DFT results

Q: What does r2SCAN meta-GGA give for TiSiO4 in Cmmm?
A: The atomic volume is 9.1 Å3/atom.

Q: What does DFT (PBEsol) give for infinite-layer CaCoO$_2$ in P4/mmm, #123 (uniaxial [100] strain of -2%)?
A: The total magnetic moment per atom is 0.47 μB/atom.

Task: estimate the MACE-MPA-0 (machine-learned potential) result for zirconium oxide in P4$_2$/nmc, #137 ((110) biaxial strain, ε = -2.4%).
Answer: atomic volume 11.3 Å3/atom
Experimentally, unstrained ZrO2 (P42/nmc) has a volume of 11.16 Å³/atom (diffraction).

Q: What does DFT (PBE) give for hcp rhenium (remark: doubtful)?
A: The average electron speed at the Fermi level is 5.142 10⁵ m/s.

Q: What does DFT-LDA give for PbZnSSe in P$\bar{6}$m2, #187 (remark: doubtful: it includes the strain energy of another functional's geometry)?
A: The enthalpy of formation is -0.35 eV atom⁻¹.

Task: estimate the PBE+D3(BJ) result for TaPt$_3$S$_2$Se$_6$ in Pm, #6 ((010) biaxial strain, ε = +2%).
Answer: distance from Se to its farthest first-shell neighbor 3.148 Å and ε$_⊥$ (normal to the (010) plane) -0.860 %

Task: estimate the r2SCAN meta-GGA result for tantalum mononitride in P6$_3$/mmc, #194.
Answer: lowest optical-branch frequency at the BZ center (negative for an imaginary mode) 120.2 1/cm

Q: What does LAK give for InCuSn$_2$ in Pmma, #51 (using the AuCuSn$_2$ cell parameters)?
A: The computed bandgap is 0.00 eV.

Q: What does DFT (PBE) give for Li$_2$TaNbO$_6$ in R$\bar{3}$, #148 ((11$\bar{2}$0) biaxial strain, ε = -1.5%)?
A: The cell length c is 13.64 Å, the calculated density is 5.998 g cm⁻³, the ⟨d$_{NN}$⟩ is 1.976 Å, the shortest bond length from Ta to its first coordination sphere is 1.984 Å, the distance from Ta to its farthest first-shell neighbor is 1.997 Å and the ε$_⊥$ (normal to the (11$\bar{2}$0) plane) is 0.856 %.

Task: estimate the PBE0 result for zinc-blende SiGe ([110]–[001] shear strain: +1.8%).
Answer: computed E$_g$ (direct) 3.136 eV

Q: What does DFT (PBEsol) give for Pd$_3$Ni$_4$ in R$\bar{3}$m, #166 (AFM, alternating (11$\bar{2}$0) planes)?
A: The maximum atom-resolved spin moment is 0.231 Bohr magnetons and the energy with respect to the ferromagnetically initialized state is 71.83 meV per Ni atom.

Task: estimate the DFT (PBE) result for TiSiC2 in Cm (at 2 GPa).
Answer: distance from Ti to its farthest first-shell neighbor 2.073 Å and change in cell volume -1.087 %

Task: estimate the RPBE result for InAlSb$_2$ in P3m1, #156 ((0001) biaxial strain, ε = -1%).
Answer: strain energy 2.054 meV/atom and average in-plane stress (tensile positive) -0.966 GPa

Q: What does LAK give for PbCaTi$_2$O$_6$ in P4/mmm, #123 (remark: doubtful)?
A: The hole conductivity effective mass (directional harmonic mean) is 1.405 m₀.

Task: estimate the r2SCAN meta-GGA result for LuAgS2 in I41/amd (-0.8% biaxial strain in the (100) plane).
Answer: computed E$_g$ (direct) 2.977 eV

Q: What does DFT (PBEsol) give for Li2PtH4 in I4/mmm (remark: doubtful)?
A: The hole conductivity effective mass (directional harmonic mean) is 1.246 m₀.

Q: What does DFT (PBE) give for BeZnS2 in P3m1 (+3% biaxial strain in the (0001) plane)?
A: The static dielectric constant κ is 8.9.

Q: What does GFN1-xTB (tight binding) give for Ag$_2$I$_3$ in R$\bar{3}$c, #167 (external pressure of 3 GPa)?
A: The atomic volume is 30.5 Å3/atom.

Task: estimate the DFT (PBE) result for Ir$_2$NiAgAl$_8$ in C222, #21.
Answer: enthalpy of formation -0.42 eV atom⁻¹

Task: estimate the HSE06@PBE result for Al2GaInSe6 in R3, No. 146.
Answer: computed bandgap 0.96 eV

Q: What does DFT (PBEsol) give for BaCaF4 in R-3m?
A: The lowest optical-branch frequency at the BZ center (negative for an imaginary mode) is 93.31 1/cm, the orientationally averaged electronic relative permittivity ε$_r$,∞ is 2.388, the mean long-wavelength refractive index is 1.545 and the birefringence (n$_e$ − n$_o$) is 0.010.

Q: What does DFT (PBE) give for Zr$_2$GaSi$_3$ in C2/m, #12?
A: The enthalpy of formation is -0.64 eV atom⁻¹.

Task: estimate the DFT (PBEsol) result for Ti$_2$Si$_3$C$_5$ in R3m, #160 (under biaxial strain of +2.4% in the (0001) plane, other dimensions fixed) (remark: doubtful).
Answer: hole conductivity effective mass (directional harmonic mean) 2.164 m₀

Q: What does PBE+D3(BJ) give for Sn$_2$GeSe$_6$ in P$\bar{3}$1m, #162 (external pressure of 3 GPa) (remark: without LO-TO splitting)?
A: The highest-frequency Γ mode without LO–TO splitting is 253 1/cm.

Q: What does DFT (PBE) give for HfMo$_2$Nb$_2$N$_5$ in I4mm, #107 (remark: doubtful: it includes the strain energy of another functional's geometry)?
A: The enthalpy of formation is -0.84 eV atom⁻¹.

Q: What does HSE06@PBE give for HfGe4SiN8 in C2/m (-2.25% uniaxial strain along [001], other dimensions held)?
A: The computed bandgap is 2.30 eV.

Q: What does MACE-MPA-0+D3(BJ) (machine-learned potential) give for KLaRu$_2$O$_6$ in Amm2, #38 ((001) biaxial strain, ε = +3%)?
A: The lowest optical-branch frequency at the BZ center (negative for an imaginary mode) is 88.22 1/cm.

Q: What does MACE-MPA-0 (machine-learned potential) give for Ga$_3$Al$_3$P$_5$As in Pmm2, #25?
A: The atomic volume is 21.2 Å3/atom.

Task: estimate the PBE+D3 result for spinel zinc indate.
Answer: atomic volume 12.9 Å3/atom

Task: estimate the DFT (PBEsol) result for Sc3CoC4 in Immm.
Answer: atomic volume 10.8 Å3/atom
As measured, it has a volume of 11.11 Å³/atom (293 K, diffraction).

Task: estimate the EAM (force field) result for Ag$_4$CuAl$_5$ in P$\bar{6}$m2, #187 (uniaxial [0001] strain of -2.25%) (remark: doubtful: it relaxed to a cell whose proportions differ from the given one's by over 8%).
Answer: atomic volume 16.2 Å3/atom

Q: What does SevenNet-l3i5 (machine-learned potential) give for Cu$_4$NF in P$\bar{4}$3m, #215?
A: The lowest optical-branch frequency at the BZ center (negative for an imaginary mode) is -94.26 1/cm.